DFT results

crystal & space group & case & theory & remark & result & experimental value \\
\hline
MgY2Ag & Fm-3m & - & LDA & - & density of states within about 0.2 eV of the Fermi level 1.166 states/eV per atom; mean Fermi velocity 2.555 10⁵ m/s; shear modulus (Hill average) 24.75 GPa; Young's modulus (Hill average) 65.64 GPa; elastic constant C11 81.38 GPa; elastic constant C12 53.72 GPa & - \\
Ti3Ag & Pm-3n & -3% biaxial strain in the (001) plane & PBEsol & - & density of states within about 0.2 eV of the Fermi level 1.182 states/eV per atom; energy relative to the unstrained cell 26.16 meV/atom; mean in-plane stress, positive in tension -9.056 GPa & - \\
trigonal Zr2SSeTe2 & #156 & - & r²SCAN & - & density of states within about 0.2 eV of the Fermi level 0.122 states/eV per atom & - \\
rhombohedral Sn2AsS & #166 & - & MS-PBEl & - & density of states within about 0.2 eV of the Fermi level 0.493 states/eV per atom; mean Fermi velocity 7.010 10⁵ m/s & - \\
monoclinic RuGe2 & #12 & -0.5% strain applied along the [100] axis & LDA & - & density of states within about 0.2 eV of the Fermi level 0.256 states/eV per atom; energy relative to the unstrained cell 0.481 meV/atom; uniaxial stress, positive in tension -1.540 GPa & - \\
tetragonal Hf2MoNi & #123 & - & HSE06 & - & density of states within about 0.2 eV of the Fermi level 0.613 states/eV per atom; mean Fermi velocity 4.633 10⁵ m/s; shear modulus (Hill average) 57.25 GPa; Young's modulus (Hill average) 152.9 GPa; elastic constant C11 263.4 GPa; elastic constant C12 117.2 GPa & - \\
HfZrTiSe6 & P3m1 & on the lattice of HfZrTiS6 & r²SCAN+D3(BJ) & - & density of states within about 0.2 eV of the Fermi level 0.138 states/eV per atom & - \\
Mg2Cu3S4Te & R3m & +3% uniaxial strain along [0001] & HSE06 & - & density of states within about 0.2 eV of the Fermi level 0.487 states/eV per atom; energy relative to the unstrained cell 4.045 meV/atom; uniaxial stress, positive in tension 2.175 GPa & - \\
orthorhombic Cu3Al & #71 & in the Au3Al lattice & OFR2 & - & density of states within about 0.2 eV of the Fermi level 0.349 states/eV per atom; mean Fermi velocity 8.567 10⁵ m/s & - \\
tetragonal V4N3 & #139 & - & optB88-vdW & - & density of states within about 0.2 eV of the Fermi level 0.679 states/eV per atom & - \\
cubic ScCu4In & #216 & +1.6% strain applied along the [001] axis & WC & - & density of states within about 0.2 eV of the Fermi level 0.116 states/eV per atom & - \\
Sr2Au3Pb & R-3m & on the lattice of Sr2Au3Ge & HISS & doubtful & density of states within about 0.2 eV of the Fermi level 0.341 states/eV per atom & - \\
rhombohedral Ga4AlN2As3 & #160 & in the Ga4AlN2P3 lattice & PBEsol & - & density of states within about 0.2 eV of the Fermi level 0.107 states/eV per atom & - \\
orthorhombic TiNbRu3Ga & #38 & - & mTASK & - & density of states within about 0.2 eV of the Fermi level 0.146 states/eV per atom & - \\
cubic V6IrAl & #200 & - & HSE06 & - & density of states within about 0.2 eV of the Fermi level 0.652 states/eV per atom; shear modulus (Hill average) 91.30 GPa; Young's modulus (Hill average) 241.6 GPa; elastic constant C11 405.9 GPa; elastic constant C12 138.4 GPa; elastic constant C44 70.42 GPa & - \\
orthorhombic ZrCd2 & #70 & in the ZrSn2 lattice & HSE06 & - & density of states within about 0.2 eV of the Fermi level 0.789 states/eV per atom & - \\
tetragonal In & #139 & +1% strain applied along the [001] axis & PBEsol+D3(BJ) & - & density of states within about 0.2 eV of the Fermi level 0.413 states/eV per atom; mean Fermi velocity 15.92 10⁵ m/s; Drude plasma energy (mean over directions) 10.93 eV; Drude plasma energy (in the basal plane) 10.76 eV; Drude plasma energy (along c) 11.28 eV; resistivity times mean free path, ρλ (mean over directions) 6.951 10⁻¹⁶ Ω m² & unstrained In (I4/mmm): plasma energy 10.9 eV (unrestricted Drude plus two-Lorentz fit) \\
gamma′-TiCo3 & - & +1.5% (001) biaxial strain, out-of-plane dimension fixed & AM05+SOC & - & density of states within about 0.2 eV of the Fermi level 1.202 states/eV per atom; largest spin moment on one atom 1.119 μB; largest orbital moment on one atom, in size 0.062 μB & - \\
CaAgGa3 & I-4m2 & on the lattice of CaMgGa3 & WC & - & density of states within about 0.2 eV of the Fermi level 0.356 states/eV per atom & - \\
hexagonal SrPt3Al2 & #191 & - & HSE06 & - & density of states within about 0.2 eV of the Fermi level 0.250 states/eV per atom & - \\
tetragonal Hf2NbIn & #123 & - & WC & - & density of states within about 0.2 eV of the Fermi level 0.915 states/eV per atom & - \\
hexagonal CaCd5 & #191 & in the CaAu5 lattice & r²SCAN & - & density of states within about 0.2 eV of the Fermi level 0.319 states/eV per atom; Drude plasma energy (mean over directions) 5.877 eV; Drude plasma energy (in the basal plane) 5.544 eV; Drude plasma energy (along c) 6.492 eV; resistivity times mean free path, ρλ (mean over directions) 13.99 10⁻¹⁶ Ω m²; resistivity times mean free path, ρλ (in the basal plane) 14.80 10⁻¹⁶ Ω m² & - \\
tetragonal Ta3W2Co & #123 & in the Ta3W2Mo lattice & PBEsol & - & density of states within about 0.2 eV of the Fermi level 0.866 states/eV per atom & - \\
hexagonal RuNiP & #189 & - & OFR2 & - & density of states within about 0.2 eV of the Fermi level 0.757 states/eV per atom & - \\